DFT results

When thoreaulite (SnTa₂O₆) is calculated with G0W0 with the Bethe-Salpeter equation (from r2SCAN), the computed optical gap by G0W0 and the Bethe-Salpeter equation is 3.44 eV, the energy of the lowest direct exciton by G0W0 and the Bethe-Salpeter equation is 3.47 eV and the computed binding energy of the exciton that the optical gap counts is 0.32 eV.
We ran G0W0 with the Wannier-Mott model (from r2SCAN) on Zn2GeSiN4 in P21 (remark: with the binding by the Wannier-Mott model) and found that its computed optical gap by G0W0 and the Bethe-Salpeter equation is 4.35 eV and its energy of the lowest direct exciton by G0W0 and the Bethe-Salpeter equation is 4.35 eV.
When zinc-blende GaN in F-43m is calculated with G0W0 with the Wannier-Mott model (from r2SCAN) (remark: with the binding by the Wannier-Mott model), the computed optical gap by G0W0 and the Bethe-Salpeter equation is 3.27 eV. When GaN (F-43m) is measured, the band gap is 3.23 eV (zincblende, direct, modulated photoreflectance).
We ran G0W0 with the Wannier-Mott model (from r2SCAN) on rubidium gold bromide (Rb₄Au₃Br) in Im3̄m, no. 229 (remark: with the binding by the Wannier-Mott model) and found that its computed optical gap by G0W0 and the Bethe-Salpeter equation is 2.84 eV.
When lead lutetium oxide (Pb₄Lu₂O₇) in Iba2, no. 45 is calculated with G0W0 with the Bethe-Salpeter equation (from r2SCAN), the computed optical gap by G0W0 and the Bethe-Salpeter equation is 3.55 eV, the energy of the lowest direct exciton by G0W0 and the Bethe-Salpeter equation is 3.61 eV and the computed binding energy of the exciton that the optical gap counts is 0.32 eV.
We ran G0W0 with the Wannier-Mott model (from r2SCAN) on HgTiO3 in R3c (remark: with the binding by the Wannier-Mott model) and found that its computed optical gap by G0W0 and the Bethe-Salpeter equation is 2.51 eV and its energy of the lowest direct exciton by G0W0 and the Bethe-Salpeter equation is 2.51 eV.
We ran G0W0 with the Wannier-Mott model (from r2SCAN) on ZnAlAsTe in Pmn2₁, no. 31 (remark: with the binding by the Wannier-Mott model) and found that its computed optical gap by G0W0 and the Bethe-Salpeter equation is 2.56 eV and its energy of the lowest direct exciton by G0W0 and the Bethe-Salpeter equation is 2.56 eV.
When Si₃N₄ in P3, no. 143 is calculated with G0W0 with the Bethe-Salpeter equation (from r2SCAN), the computed optical gap by G0W0 and the Bethe-Salpeter equation is 6.39 eV, the energy of the lowest direct exciton by G0W0 and the Bethe-Salpeter equation is 6.39 eV and the computed binding energy of the exciton that the optical gap counts is 0.49 eV. In experiments on Si3N4 (amorphous), the band gap is 5.0 eV (298 K).
When potassium magnesium hydride (K₂MgH₄) in I4/mmm, no. 139 is calculated with G0W0 with the Bethe-Salpeter equation (from r2SCAN) (remark: estimated for the indirect exciton, with the direct one at 5.69 eV), the computed optical gap by G0W0 and the Bethe-Salpeter equation is 5.23 eV.
When calcium titanium tin oxide (CaTi₂SnO₆) in R3, no. 146 is calculated with G0W0 with the Bethe-Salpeter equation (from r2SCAN) (remark: estimated for the indirect exciton, with the direct one at 2.77 eV), the computed optical gap by G0W0 and the Bethe-Salpeter equation is 2.65 eV.
We ran G0W0 with the Wannier-Mott model (from r2SCAN) on c-BAs (remark: estimated for the indirect exciton, with the direct one at 4.27 eV, and with the binding by the Wannier-Mott model) and found that its computed optical gap by G0W0 and the Bethe-Salpeter equation is 2.05 eV. Measurements on BAs (F-43m) find a band gap of 1.82 eV (cubic (zinc blende), single crystal, 300 K, UV-visible absorption).
We ran G0W0 with the Wannier-Mott model (from r2SCAN) on lanthanum gallium nitride (LaGaN₂) in P2₁/c, no. 14 (remark: with the binding by the Wannier-Mott model) and found that its computed optical gap by G0W0 and the Bethe-Salpeter equation is 3.75 eV.